Calculated properties

At the DFT (PBEsol) level, the Ir-Co compound IrCo8 (I4/mmm, tetragonal) (at a pressure of 16 GPa) shows a unit-cell edge length a of 7.305 angstrom, a c of 3.448 angstrom, a mass per unit volume of 11.98 g/cm³, a mean nearest-neighbour (NN) spacing of 2.379 angstrom, a minimum first-shell coordination distance d_min of Co of 2.364 angstrom and a maximum first-shell Co–neighbour separation r_max of 2.503 angstrom.
At the r2SCAN+D3(BJ) level, ZrMo3S8 (zirconium molybdenum sulfide) (Imm2, orthorhombic) (biaxial ε∥ = -1%, (010) plane) shows a unit-cell edge length a of 3.220 angstrom, a unit cell dimension b of 24.52 angstrom, a c of 5.621 angstrom, a mass per unit volume of 4.755 g/cm³, a mean nearest-neighbour (NN) spacing of 2.418 angstrom and a minimum first-shell coordination distance d_min of S of 2.402 angstrom.
At the DFT (PBEsol) level, TaMnNi6 (P4/mmm) shows a unit-cell edge length a of 5.060 angstrom, a c of 3.560 angstrom, a mass per unit volume of 10.71 g/cm³ and a mean nearest-neighbour (NN) spacing of 2.510 angstrom.
At the DFT (PBEsol) level, Gd2CoAl4Ge2 (I4/mmm) shows a unit-cell edge length a of 4.103 angstrom, a c of 19.44 angstrom, a mass per unit volume of 6.357 g/cm³ and a mean nearest-neighbour (NN) spacing of 2.613 angstrom. When it is measured, a = 4.139, c = 19.543 Å (295 K, powder X-ray diffraction).
At the DFT (PBEsol) level, the Mo-Ag compound MoAg7 (I4/mmm, tetragonal) (remark: not the ground state) shows a unit-cell edge length a of 5.745 angstrom.
At the HSE06 hybrid DFT level, Al6As3GaP4 (R3m, rhombohedral) (biaxial ε∥ = -1.6%, (0001) plane) shows a unit-cell edge length a of 3.867 angstrom, a c of 67.92 angstrom, a mass per unit volume of 3.287 g/cm³, a mean nearest-neighbour (NN) spacing of 2.378 angstrom, a minimum first-shell coordination distance d_min of As of 2.402 angstrom and a maximum first-shell As–neighbour separation r_max of 2.452 angstrom.
According to HSE06 hybrid DFT, SrPb5Te6 (strontium lead telluride) (C2/m, monoclinic) (biaxial ε∥ = +1.5%, (001) plane) has a unit-cell edge length a of 8.147 angstrom, a unit cell dimension b of 14.11 angstrom, a c of 7.926 angstrom, a mass per unit volume of 7.329 g/cm³, a mean nearest-neighbour (NN) spacing of 3.265 angstrom and a minimum first-shell coordination distance d_min of Sr of 3.326 angstrom.
According to r2SCAN meta-GGA, Au8In2Sb (gold indium antimonide) (C2/m, monoclinic) (remark: doubtful) has a unit-cell edge length a of 8.108 angstrom.